Simulation summary

compound & space group & case & theory & remark & result & measured \\
\hline
Mg$_{7}$S$_{4}$Se$_{3}$ & R3m, no. 160 & - & DFT-PBEsol & - & theoretical min. direct gap 2.619 eV & - \\
Hf2Pt2SSe7 & P3m1 & +1.5% biaxial strain in the (0001) plane & DFT (LDA) & - & density of electronic states g(E) within roughly 0.4 eV on either side of the Fermi level 0.165 states/eV per atom & - \\
GaAl$_{2}$PAs$_{2}$ & P3m1, no. 156 & - & DFT-HSE06 & - & theoretical E$_{gap}$ 2.00 eV & - \\
PbSi$_{2}$N$_{4}$ & Pm, no. 6 & external pressure of 10 GPa & revPBE+D3 & - & theoretical min. direct gap 0.908 eV & - \\
Ga$_{6}$Al$_{2}$NP$_{7}$ & Pm, no. 6 & biaxially strained by +1.6% in the (100) plane & DFT-PBE & - & cell volume per atom 20.0 Å^3/atom & - \\
Co2PtNiGe8 & C2/m & +1.6% biaxial strain in the (001) plane, other dimensions held & DFT-r2SCAN & - & average nearest-neighbor distance 2.457 Å; shortest bond length from Pt to its first coordination sphere 2.583 Å; maximum distance from Pt to its first-shell neighbors 2.643 Å & - \\
stannite-type Cu$_{2}$HgSiTe$_{4}$ & - & - & DFT-r2SCAN & without LO-TO splitting & highest-frequency Γ mode without LO–TO splitting 352 cm-1 & - \\
NaEuHfWO$_{6}$ & F-43m, no. 216 & - & PBEsol+U & doubtful & density of electronic states g(E) within roughly 0.2 eV on either side of the Fermi level 0.201 states/eV per atom; spin polarization P close to the Fermi level 1.03 % & - \\
calcite-type VBO$_{3}$ & R-3c, no. 167 & +1% (0001) biaxial strain, out-of-plane dimension fixed & SCAN & - & magnetic moment per atom 0.40 μB per atom & unstrained VBO3 (R-3c): net moment 0.362 μB/atom (from static magnetisation) \\
MnCrTi2 & Fm-3m & - & r2SCAN+rVV10 & - & theoretical E$_{gap}$ 0.00 eV & - \\
TaSiCSn & Pmm2, no. 25 & uniaxial [001] strain of -1.5% & DFT-r2SCAN & - & density of electronic states g(E) within roughly 0.2 eV on either side of the Fermi level 0.599 states/eV per atom & - \\
ordered Sc$_{1.5}$Al$_{0.5}$YN$_{3}$ & P3m1, no. 156 & - & DFT-PBE & - & formation energy -1.53 eV per atom & - \\
GeSe & - & sheet, +2.25% uniaxial strain along a shortest lattice vector, other dimensions held & DFT-PBEsol & - & strain energy per atom 3.226 meV/atom; uniaxial stress as force per unit width (positive for tension) 1.204 N/m & - \\
Ba$_{2}$ZrNbO$_{6}$ & P4/mmm, no. 123 & - & DFT-r2SCAN & - & density of electronic states g(E) within roughly 0.2 eV on either side of the Fermi level 0.225 states/eV per atom & - \\
TiMoC & P3m1, no. 156 & biaxially strained by +2.4% in the (10-10) plane & revPBE & doubtful: the cells may differ in a second way, such as a distortion that only some of them made, so their differences needn't come from the stated change & density of electronic states g(E) within roughly 0.2 eV on either side of the Fermi level 0.493 states/eV per atom; Fermi-surface average of v$_{F}$ 2.745 10⁵ m/s & - \\
hexagonal YAlO$_{3}$ & - & - & GW (G0W0@PBE) & - & theoretical min. direct gap 5.924 eV & - \\
TiCrO$_{2}$Cl$_{2}$ & Pmm2, no. 25 & - & HSEsol & - & maximum site-projected spin moment 2.551 μB & - \\
K$_{4}$TiSe$_{4}$ & P-43m, no. 215 & - & DFT-HSE06 & - & theoretical min. direct gap 3.249 eV & - \\
FePt & Pm-3m & on the lattice of FeNi & AM05 & - & density of electronic states g(E) within roughly 0.2 eV on either side of the Fermi level 1.449 states/eV per atom; Fermi-surface average of v$_{F}$ 3.407 10⁵ m/s; spin polarization P close to the Fermi level -46.37 %; maximum site-projected spin moment 2.387 μB & unstrained FePt (P4/mmm): ordered moment 2.8 μB (for Fe) \\
Zn$_{2}$GeHfO$_{6}$ & R3, no. 146 & - & DFT (LDA) & doubtful: it includes the strain energy of another functional's geometry & formation energy -2.36 eV per atom & - \\
WGeSi & Cm & +2.4% uniaxial strain along [100], other dimensions held & DFT-PBE & - & density of electronic states g(E) within roughly 0.2 eV on either side of the Fermi level 0.177 states/eV per atom & - \\
SnSi$_{2}$CGe$_{2}$ & P3m1, no. 156 & - & r2SCAN+rVV10 & - & theoretical E$_{gap}$ 0.00 eV & - \\
B2 NiGa & Pm-3m & - & DFT-PBE & - & cell volume per atom 12.5 Å^3/atom & volume 12.09 Å³/atom (diffraction) \\
InCuO & Pma2, no. 28 & - & optB88-vdW & doubtful: it relaxed to a cell whose proportions differ from the given one's by over 8% & density of electronic states g(E) within roughly 0.4 eV on either side of the Fermi level 0.259 states/eV per atom & - \\
MnSe & P6$_{3}$/mmc, no. 194 & biaxially strained by +1.5% in the (10-10) plane & rSCAN & - & magnetic moment per atom 0.00 μB per atom & - \\
ordered AlP$_{0.25}$Sb$_{0.5}$As$_{0.25}$ & Pmm2, no. 25 & external pressure of 2 GPa & B3LYP & - & theoretical E$_{gap}$ 1.93 eV & - \\
Li$_{2}$CoMnO$_{4}$ & P2/c, no. 13 & - & PBE+U & - & formation energy -1.95 eV per atom & - \\
Hg$_{2}$ZnS$_{3}$ & P3m1, no. 156 & at the lattice parameters of Cd$_{2}$ZnS$_{3}$ & DFT-PBE & doubtful: the k-mesh, or the interpolation on it, may be too coarse & bulk modulus 60 GPa & - \\
ordered Si$_{0.5}$Ge$_{0.5}$ & Cm, no. 8 & external pressure of 3 GPa & HSEsol & - & theoretical min. direct gap 0.917 eV & - \\
GaAlNP & Pmc2$_{1}$, no. 26 & - & DFT-HSE06 & - & theoretical E$_{gap}$ 1.50 eV & - \\
TaSbO$_{5}$ & Pm, no. 6 & - & DFT-PBE & - & theoretical min. direct gap 2.065 eV & - \\
Sc3LuN & Pm-3m & on the lattice of Sc3InN & DFT-PBEsol & - & density of electronic states g(E) within roughly 0.2 eV on either side of the Fermi level 1.397 states/eV per atom & - \\